compound  space group  case  theory  remark  result  measured
zinc-blende AlAs  -  -  GFN1-xTB (tight binding)  -  volume per atom 21.7 A^3/atom  volume = 22.67 Å³/atom (diffraction)
VWC2  Pmm2  -  revTPSS  -  volume per atom 9.8 A^3/atom  -
InAlAsBi  P3m1  -  r2SCAN  -  average DOS within approximately ±0.2 eV of the Fermi level 0.083 states/eV per atom  -
NaHSeO4  P2_1/c  -  PBE  -  volume per atom 13.9 A^3/atom  volume = 13.01 Å³/atom (diffraction)
CaF2  P4/mmm  -  PW91  -  volume per atom 14.0 A^3/atom  CaF2 (Fm-3m): volume = 13.59 Å³/atom (diffraction)
BaFe2ZrO6  R3  -  SCAN  doubtful: it includes the strain energy of another functional's geometry  formation energy from the elements -2.59 eV/atom  -
Si8Ge3C3Sn2  P3m1  under uniaxial strain of -1% in the [0001] direction  PET-OMat-S (machine-learned potential)  -  volume per atom 18.6 A^3/atom  -
ScB5N6  P3m1  -  r2SCAN+D3(BJ)  -  formation energy from the elements -0.84 eV/atom  -
Mo2ReS6  Cm  -3% (001) biaxial strain  PBE+D3(BJ)  -  a-axis length 15.83 angstrom; lattice constant b 3.038 angstrom; c-axis lattice parameter 6.351 angstrom; density ρ 6.450 g cm⁻³; mean nearest-neighbour distance 2.386 angstrom; distance from molybdenum to the closest atom in its first coordination shell 2.390 angstrom  -
CoNiB  Ima2  +1.6% (001) biaxial strain  PBEsol  -  total magnetic moment per atom 0.14 μB per atom  -
ScTa2V  Pmm2  -  PBE  -  average DOS within approximately ±0.2 eV of the Fermi level 1.131 states/eV per atom; mean magnitude of the group velocity on the Fermi surface 3.001 10⁵ m/s  -
ordered Ge0.75Si0.25O2  C2/m  under uniaxial strain of +2.25% in the [100] direction  PBEsol  -  hole effective mass mh* harmonically averaged over directions 1.386 m₀; strain-induced change in total energy 2.874 meV atom⁻¹; uniaxial stress (tension positive) 4.621 GPa  -
RbLiTa2O6  Pmm2  -  PBEsol  -  average electron effective mass 0.47 m₀  -
Sr3Hf2SnO9  P4/mmm  applied [110]–[001] shear of +1.8%  r2SCAN  -  average electron effective mass 0.43 m₀  -
ordered Sc0.5Ga0.5N  R-3m  under uniaxial strain of +1.5% in the [11-20] direction  PBEsol  -  c-axis lattice parameter 14.75 angstrom; density ρ 5.710 g cm⁻³; mean nearest-neighbour distance 2.129 angstrom; distance from gallium to the closest atom in its first coordination shell 2.109 angstrom; maximum first-shell Ga–neighbour separation r_max 2.180 angstrom; mean strain normal to the load axis -0.397 %  -
La2YAlO6  C2/m  -  PBEsol  -  average electron effective mass 1.17 m₀  -
beta-tin Si  -  -  PET-OMat-S (machine-learned potential)  -  volume per atom 15.3 A^3/atom  Si (Fd-3m): volume = 20.02 Å³/atom (298 K, diffraction)
InCu7O4  C2/m  -  MACE-MPA-0+D3(BJ) (machine-learned potential)  -  frequency of the lowest Γ-point optical mode (negative values denote imaginary frequencies) 25.05 cm⁻¹  -
CuSn3O4  P4mm  -  rev-vdW-DF2  -  volume per atom 16.8 A^3/atom  -
CdNi2O4  I4_1/amd  -  PET-OMat-S (machine-learned potential)  doubtful: it relaxed to a cell whose proportions differ from the given one's by over 8%  volume per atom 11.5 A^3/atom  -
TiTa2V5C4  P3m1  -1.5% biaxial strain in the (0001) plane  PBE  -  volume per atom 11.8 A^3/atom  -
GeHf3O8  Cmmm  -  PW91  -  calculated minimum direct energy gap 2.373 eV  -
MgCuO2  Pm  -  PBE  -  average DOS within approximately ±0.4 eV of the Fermi level 0.632 states/eV per atom; spin polarization ratio near the Fermi energy -41.09 %; maximum local spin moment 0.585 μB  -
SnCuO2  -  isolated sheet, +1.6% uniaxial strain along the shortest lattice vector, other dimensions fixed  PBEsol  doubtful  average DOS within approximately ±0.2 eV of the Fermi level 0.299 states/eV per atom  -
CrTi6C4Al  P-6m2  -0.5% (0001) biaxial strain  PBEsol  -  total magnetic moment per atom 0.18 μB per atom  -
ScBP2  P-3m1  -  PET-OMat-S (machine-learned potential)  -  volume per atom 15.1 A^3/atom  -
Ga2TeSe  R3m  -  PBE+D3(BJ)  -  bulk modulus 29 GPa  -
NiAs-type TiS  -  -  r2SCAN  doubtful: it includes the strain energy of another functional's geometry  formation energy from the elements -1.59 eV/atom  formation enthalpy = -65 kcal/mol, or -1.41 eV/atom (298 K)
Li4NBr  P-43m  -  PBEsol  -  density ρ 1.666 g cm⁻³; mean nearest-neighbour distance 1.916 angstrom; a-axis length 4.950 angstrom; mean first-shell distance at the Li site 1.803 angstrom  -
VInO3  R3c  -  CHGNet 0.3.0 (machine-learned potential)  -  frequency of the lowest Γ-point optical mode (negative values denote imaginary frequencies) 43.53 cm⁻¹  -
TiSiO4  F-43m  pressure: 6 GPa  PBE  -  average electron effective mass 3.31 m₀  -
Hg3S2Se  Cm  -  Stillinger-Weber (force field)  -  modulus of rigidity (Hill average) 22.22 GPa; modulus of elasticity (Hill average) 59.59 GPa; maximum zone-centre vibrational frequency of the computational cell 342.5 cm⁻¹; configurational energy (Imm2 ordering taken as zero) 1.473 meV atom⁻¹  -